Computed values

Within vdW-DF-cx, monoclinic As2Te3 is found to have a length of lattice vector a of 14.161 angstrom, a lattice parameter b of 4.042 angstrom, a cell parameter along the c axis of 9.734 angstrom and a unit-cell angle β of 96.15 °. Experimentally, it has a = 14.4 Å (300 K, on the paper's own axes). Within BLYP, tetragonal SrCu2O2 (space group I4_1/amd) is found to have a calculated bandgap of 1.84 eV. As measured, it has a band gap of 3.2 eV (p-type). α-GeSe was studied in HSE06+D3 (remark: D3 may have made this false), where its high-frequency relative permittivity equals 12.9. Within HSE06+D3, orthorhombic Rh2S3 (space group Pbcn) is found to have a calculated bandgap of 1.17 eV. Measurements on it find a band gap of 0.8 eV (orthorhombic, thermal gap). orthorhombic LiMnPO4 (space group Pnma) was studied in PBE0, where its high-frequency relative permittivity equals 2.78. Within HSEsol, CaTiSiO5 (space group C2/c) is found to have a rigidity modulus μ of the isotropic aggregate of 79.1 GPa, an isotropic modulus of elasticity E of 200 GPa, an orientation-averaged Poisson's ratio of 0.264, a C11 of 212 GPa, a C12 of 83.9 GPa and a C13 of 67.9 GPa. CeCo3B2 (space group P6/mmm) was studied in DFT (PBE), where its formation energy from the elements equals -0.49 eV atom⁻¹. Within r²SCAN, corrected for spin-orbit coupling, tetradymite-type Sb2Te2Se (space group R-3m) is found to have a calculated lowest direct bandgap of 0.13 eV. Experiment gives it a band gap of 0.34 eV (296 K, optical transmission). Within PBE+D3, KSb5S8 (space group Pc) is found to have a V/N of 24.9 Å3/atom. Within hybrid DFT (HSE06), tetragonal Tl6SI4 (space group P4/mnc) (structure relaxed with r2SCAN+rVV10) is found to have a calculated bandgap of 2.01 eV. Measurements on Tl6SI4 (P4/mnc) find a band gap of 2.1 eV. Within DFT-LDA, rock-salt RbH (space group Fm-3m) is found to have a formation energy from the elements of -0.28 eV atom⁻¹. When it is measured, the formation enthalpy is -52 kJ/mol (298 K). Within hybrid DFT (HSE06), chalcopyrite LiGaTe2 (structure relaxed with r2SCAN+rVV10) is found to have a calculated bandgap of 2.49 eV. Measurements on it find a band gap of 2.41 eV (chalcopyrite, single crystal, 298 K). Within LAK, antifluorite Na2S (space group Fm-3m) is found to have a K0 of 33 GPa. When it is measured, the bulk modulus is 49.4 GPa (antifluorite). Within r²SCAN+D4, rock-salt SrO is found to have a highest Γ-point phonon frequency including LO-TO splitting of 473 cm⁻¹ and a LO phonon frequency at Γ of 473 cm⁻¹. In the lab, it shows a zone-centre LO phonon of 14.47 THz (rock salt, 300 K, inelastic neutron scattering). KZn4(BO3)3 (space group P2/c) was studied in r²SCAN+D4, where its calculated lowest direct bandgap equals 3.46 eV. Within r²SCAN0, LaRh (space group Cmcm) is found to have a length of lattice vector a of 3.963 angstrom, a lattice parameter b of 11.408 angstrom and a cell parameter along the c axis of 4.160 angstrom. Within DFT (r2SCAN), orthorhombic Li2GeO3 (space group Cmc2_1) is found to have a K0 of 77 GPa. CsBa2SnS4Cl (space group P21/c) was studied in hybrid DFT (HSE06), where its calculated lowest direct bandgap equals 3.77 eV. B3 AlSb was studied in LAK, where its formation energy from the elements equals -0.24 eV atom⁻¹. In experiments on it, the formation enthalpy is -50.4 kJ/mol (298 K). Within rev-vdW-DF2, orthorhombic RbC8 (space group Fddd) is found to have a formation energy from the elements of -0.05 eV atom⁻¹. In experiments on it, the formation enthalpy is -11.6 kcal/mol (298 K). Within DFT (PBE), orthorhombic perovskite TmFeO3 is found to have a length of lattice vector a of 5.611 angstrom, a lattice parameter b of 7.604 angstrom and a cell parameter along the c axis of 5.217 angstrom. In experiments on it, a = 5.576, b = 7.584, c = 5.251 Å (diffraction, on the paper's own axes). Eu2ZnGe2OS6 (space group P-421m) was studied in HSE06+D3, where its calculated bandgap equals 1.93 eV. In experiments on Eu2ZnGe2OS6 (P-421m), the band gap is 2.35 eV (powder, diffuse reflectance). Within r²SCAN+rVV10, corrected for spin-orbit coupling, orthorhombic OsSb2 (space group Pnnm) is found to have a formation energy from the elements of -0.05 eV atom⁻¹. Measurements on it find a formation enthalpy of -22.2 kJ/mol (powder, high-temperature direct synthesis calorimetry). Within DFT (PBE), monoclinic NaSmP2S6 (space group P2_1/c) is found to have a V/N of 22.9 Å3/atom. When NaSmP2S6 (P21/c) is measured, the volume is 21.80 Å³/atom (diffraction).